First-principles data

r2SCAN+U predicts that CrMn2O4 (Imma, orthorhombic) has a volume of 11.0 Å³/atom.
r²SCAN gives LaSbSe (P4/nmm, tetragonal) a volume of 28.3 Å³/atom.
r²SCAN predicts that BC7K (R-3m, rhombohedral) has a volume of 13.2 Å³/atom.
r²SCAN predicts that LiNNi2 (P4/mmm, tetragonal) has a volume of 13.3 Å³/atom.
r2SCAN+D4 predicts that F3HO2P2 (P2_1, monoclinic) has a volume of 14.4 Å³/atom.
r²SCAN gives CaCo2P2 (I4/mmm) a volume of 14.1 Å³/atom.
r2SCAN+rVV10 predicts that AuBr2CsI (I4/mmm, tetragonal) has a volume of 36.0 Å³/atom.
r²SCAN gives Mo2Ti3Zr (Cmmm, orthorhombic) a volume of 17.3 Å³/atom.
r2SCAN+rVV10 gives cubic cesium calcium bromide a volume of 36.2 Å³/atom.
r²SCAN gives AsZr2 (P6_3/mmc, hexagonal) a volume of 19.3 Å³/atom.
GGA-PBE predicts that InSc2Zn3 (R-3m, rhombohedral) has a volume of 18.6 Å³/atom.
r²SCAN predicts that BeRe2Si3 (I4/mmm, tetragonal) has a volume of 12.3 Å³/atom.
r2SCAN+rVV10 gives CsH2Rb (R-3m, rhombohedral) a volume of 28.7 Å³/atom.
r²SCAN gives Cl6LiNaV2 (R3, rhombohedral) a volume of 21.1 Å³/atom.
r2SCAN+rVV10 gives Cs2H6LuRe (Fm-3m, cubic) a volume of 14.2 Å³/atom.
r²SCAN predicts that Ni2S4V (C2/m, monoclinic) has a volume of 15.4 Å³/atom.
r²SCAN predicts that Al3O6Sc (R3, rhombohedral) has a volume of 9.2 Å³/atom.
r2SCAN+U+rVV10 gives Cl6LiTi2 (P-1, triclinic) a volume of 21.8 Å³/atom.
r²SCAN gives CsF5K4 (I4/mmm, tetragonal) a volume of 20.9 Å³/atom.
r²SCAN gives HfIr3B4 (P63/m) a volume of 10.9 Å³/atom. In the lab, HfIr3B4 (P63/m) shows a volume of 10.75 Å³/atom (diffraction).
r2SCAN+rVV10 gives CdRb2S10Si4 (I-4, tetragonal) a volume of 27.9 Å³/atom.
r2SCAN+rVV10 gives Bi2Ca6Ge (P-62m, hexagonal) a volume of 30.8 Å³/atom.
r²SCAN predicts that potassium lutetium sulfide (KLuS2) (R-3m, rhombohedral) has a volume of 24.7 Å³/atom. When KLuS2 (R-3m) is measured, the volume is 24.61 Å³/atom (301 K, diffraction).
HSEsol predicts that Cl4Cu2Pd (P-1, triclinic) has a volume of 20.5 Å³/atom.
r²SCAN gives vanadium(II) fluoride (VF2) (I4_1/amd, tetragonal) a volume of 15.2 Å³/atom. Experimentally, VF2 (P42/mnm) has a volume of 12.44 Å³/atom (diffraction).
r²SCAN predicts that B2LaMgNi8 (P6/mmm, hexagonal) has a volume of 12.1 Å³/atom.
r²SCAN predicts that Mg5NiSi3Zn (P3m1, trigonal) (no spin) has a volume of 18.7 Å³/atom.
r²SCAN gives Hf2N2Se (P-3m1, trigonal) a volume of 15.0 Å³/atom.
r²SCAN gives BPaRh3 (Pm-3m, cubic) a volume of 15.0 Å³/atom.
r2SCAN+rVV10 predicts that B4Se5Te (P1, triclinic) has a volume of 25.8 Å³/atom.
r²SCAN gives GaMg2Ni3O8 (Imm2, orthorhombic) a volume of 9.8 Å³/atom.
r2SCAN+U predicts that Li5Mo6O12 (P-1, triclinic) has a volume of 10.7 Å³/atom.